First-principles data

crystal & space group & system & functional & remark & result & lab value \\
\hline
NiPdBaAs2 & I-4m2, tetragonal & +1% isotropic strain within the (110) plane & vdW-DF & - & volume 23.2 Å³/atom & - \\
Cu2ScAlO4 & P-3m1 & - & DFT (r2SCAN) & without LO-TO splitting & highest optical phonon frequency at Γ 771 1/cm & - \\
YScN2 & P3m1, trigonal & in the ScInN2 lattice & LDA (VWN) & - & hole conductivity effective mass (directional harmonic mean) 2.043 m₀ & - \\
SnTi2O6 & C222, orthorhombic & - & SevenNet-0 (machine-learned potential) & - & heat of formation -2.49 eV per atom & - \\
Li4PH & I41/a & - & DFT-PBE & - & heat of formation -0.54 eV per atom & - \\
SnBi2FeO6 & R3, rhombohedral & - & DFT-PBE & - & mean density of states in a window of roughly ±0.2 eV centred on EF 0.280 states/eV per atom; degree of spin polarisation around EF -100 %; maximum spin magnetic moment on a single atom 3.566 μB & - \\
MgZnO2 & R-3m & -3% biaxial strain in the (0001) plane & DFT-PBEsol & - & E(ε) − E(0) 20.95 meV per atom; ⟨σ∥⟩ (tension positive) -12.04 GPa & - \\
Zn4As2S & P4/mmm, tetragonal & - & PET-OMat-S (machine-learned potential) & without LO-TO splitting & highest optical phonon frequency at Γ 231 1/cm & - \\
CuCo & P3m1, trigonal & - & DFT-PBEsol & - & mean density of states in a window of roughly ±0.2 eV centred on EF 0.777 states/eV per atom; degree of spin polarisation around EF -55.31 %; maximum spin magnetic moment on a single atom 1.675 μB & - \\
Au4BeS6 & R-3m, rhombohedral & - & DFT (LDA) & - & mean density of states in a window of roughly ±0.4 eV centred on EF 0.339 states/eV per atom & - \\
WGeO4 & Pnna, orthorhombic & - & DFT-PBE & - & computed direct gap Eg,dir 1.446 eV & - \\
chalcopyrite GaAgSe2 & - & -1.2% isotropic strain within the (001) plane & DFT-PBEsol & - & a 5.845 Å; c-axis length 11.30 Å; calculated density 5.774 g/cm3; mean nearest-neighbour distance 2.464 Å; minimum first-shell coordination distance d_min of Ga 2.423 Å; largest Ga–ligand distance in the first coordination shell 2.423 Å & unstrained GaAgSe2 (chalcopyrite, I-42d): a = 5.98, c = 10.88 Å (298 K), density = 5.84 g/cm³ (X-ray) \\
HfCoNiSi2 & I-4m2 & -1.2% biaxial strain in the (001) plane & DFT-PBEsol & - & mean density of states in a window of roughly ±0.2 eV centred on EF 0.705 states/eV per atom; E(ε) − E(0) 3.119 meV per atom; ⟨σ∥⟩ (tension positive) -3.256 GPa & - \\
ScH2F & P4/mmm, tetragonal & in the InH2F lattice & DFT-PBE & - & lowest zone-center optical phonon frequency (negative if imaginary) -439.8 1/cm & - \\
Ru6MoW & P-6m2, hexagonal & -3% isotropic strain within the (11-20) plane & DFT-PBE & - & mean density of states in a window of roughly ±0.2 eV centred on EF 0.997 states/eV per atom; E(ε) − E(0) 49.25 meV per atom; ⟨σ∥⟩ (tension positive) -18.47 GPa & - \\
AlB3N4 & Imm2, orthorhombic & at p = 1.5 GPa & PBE+D3 & doubtful & conduction-band effective mass 0.86 m₀ & - \\
Pb6PAs3 & R-3m, rhombohedral & - & DFT-PBEsol & without LO-TO splitting & highest optical phonon frequency at Γ 175 1/cm & - \\
HfSiC2 & P63mc & - & DFT-PBE & doubtful: it includes the strain energy of another functional's geometry & heat of formation -0.02 eV per atom & - \\
Sn2AgAu & P3m1, trigonal & in the AuCuSn2 lattice & DFT-PBEsol & - & mean density of states in a window of roughly ±0.4 eV centred on EF 0.308 states/eV per atom & - \\
InS & Pnnm & +1.5% shear strain between [100] and [001] & DFT-PBEsol & - & E(ε) − E(0) 0.334 meV per atom; shear stress component 0.302 GPa & - \\
Pd5PtSi3 & Amm2, orthorhombic & uniaxial strain ε = +0.75% along [001] & DFT-PBE & - & largest Pt–ligand distance in the first coordination shell 2.480 Å; ⟨ε⊥⟩ -0.313 % & - \\
6H-SiC & P6_3mc, hexagonal & initialized in form 2 of P63mc & PET-OMat-S (machine-learned potential) & - & energy relative to the P3m1 phase -540.9 meV per atom & - \\
AlPS4 & I222 & - & PBE+D3(BJ) & - & a 5.504 Å; b-axis lattice constant 5.641 Å; c-axis length 9.115 Å; calculated density 2.185 g/cm3; mean nearest-neighbour distance 2.096 Å & - \\
KF & Fm-3m, cubic & at p = 12 GPa & optB88-vdW & - & conduction-band effective mass 0.49 m₀ & - \\
LuLi2Cl5 & I4/m, tetragonal & - & MACE-MPA-0+D3(BJ) (machine-learned potential) & - & volume 23.4 Å³/atom & - \\
Ge3C & P-4m2, tetragonal & -2.4% isotropic strain within the (110) plane & GFN1-xTB (tight binding) & - & computed band gap Eg 0.00 eV & - \\
TiO2 & P3121 & - & PET-OMat-S (machine-learned potential) & - & volume 20.2 Å³/atom & TiO2 (P42/mnm): volume = 10.39 Å³/atom (diffraction) \\
Al2ZnS4 & I-4, tetragonal & - & SevenNet-l3i5 (machine-learned potential) & - & heat of formation -1.03 eV per atom & - \\
HfMoP2 & P-3m1, trigonal & - & SCAN & - & heat of formation -0.86 eV per atom & - \\
Ga5InN6 & Cm, monoclinic & +0.5% isotropic strain within the (001) plane & DFT-PBEsol & - & a 12.04 Å; b-axis lattice constant 3.249 Å; c-axis length 7.678 Å; calculated density 6.276 g/cm3; mean nearest-neighbour distance 1.958 Å; minimum first-shell coordination distance d_min of N 1.918 Å & - \\
3R-NbS2 & R3m & - & vdW-DF-cx & - & in-plane ρλ product 10.46 10⁻¹⁶ Ω m²; product of resistivity and electron mean free path along the c direction 69.93 10⁻¹⁶ Ω m² & - \\
Ni2Ru & Amm2, orthorhombic & - & DFT (LDA) & - & mean density of states in a window of roughly ±0.2 eV centred on EF 1.468 states/eV per atom & - \\